Simulation summary

[DFT-r2SCAN] monoclinic La6Ru2Zn in #12: lattice constant a = 10.50 Å, b-axis length = 5.290 Å, lattice parameter c = 9.243 Å
[DFT-r2SCAN] rhombohedral silver aluminum sulfide (AgAlS2) in #166: calculated E_g (direct) = 2.576 eV; vs measured: AgAlS2 (I-42d): band gap 3.13 eV (single crystal, room-temperature gap)
[DFT-PBEsol] rhombohedral Nb7Ir6(10-11) slab in #166, 4.5 Å film: average DOS within approximately ±0.2 eV of the Fermi level = 1.449 states/eV per atom
[DFT-r2SCAN] NiGaAlO4 in Imma (remark: not the ground state): max. atomic spin moment m_s = 1.660 μB
[DFT-HSE06] Au2Cu, slab model of the (001) surface, about 11 Å thick, with Pd for the outermost Au (remark: doubtful): work function φ = 4.98 eV
[MACE-MPA-0 (machine-learned potential)] MoAs2 in Cmc21, neutral Mo vacancy, 36-atom cell, As-rich: E_f = 0.94 eV
[PBEsol+SOC] CoPdSi in P4/nmm, (100) surface, 3.5 Å film (remark: doubtful: it includes the strain energy of another functional's geometry): surface energy σ = 2.22 J/m²
[DFT-PBEsol] trigonal YZr3C2S2 in #156, phosphorus atom occupying a carbon lattice site (next to 6 Zr), 1 in 8: substitution energy = -0.34 eV